Calculated properties

| compound | space group | case | theory | remark | result | observed |
|---|---|---|---|---|---|---|
| BiNbO$_{4}$ | P$\bar{1}$ | - | DD-RSH-CAM | - | calculated widest gap near the Fermi level 4.624 eV; calculated gap between filled and empty levels 4.624 eV | band gap = 3.36 eV (powder, diffuse reflectance) |
| α-Na$_{3}$SbS$_{4}$ | - | neutral Va$_{\mathrm{Sb}}$, 32-atom cell | SCAN+rVV10 | - | calculated widest gap near the Fermi level 0.853 eV; calculated gap between filled and empty levels 0.853 eV | - |
| Ni$_{2}$B$_{2}$ClF$_{9}$ | P1 | far pair | HSE06 | not the ground state; doubtful: it includes the strain energy of another functional's geometry | interaction energy of the pair (negative for attraction) 0.513 eV | - |
| TaWSSe$_{3}$ | P3m1 | Ga$_{\mathrm{W}}$ (next to 6 Se), 1 in 6 | PET-MAD-S 1.6 (machine-learned potential) | doubtful: it includes the strain energy of another functional's geometry | substitution energy 2.8 eV | - |
| cubic KTaO$_{3}$ | - | - | LDA | - | calculated widest gap near the Fermi level 2.028 eV; calculated gap between filled and empty levels 2.028 eV | band gap = 3.4 eV |
| Fe5Co6Si | Immm | (001) surface, 11.8 Å film | HSE12s | - | calculated band gap 0.0 eV | - |
| MgIrZn2 | I4/mmm | (100) surface, 3.8 Å film | r2SCAN | - | surface energy 1.2 J/m2 | - |
| RuAg$_{6}$Ir$_{2}$ | Immm | - | SevenNet-l3i5 (machine-learned potential) | - | volume 17 Å³/atom | - |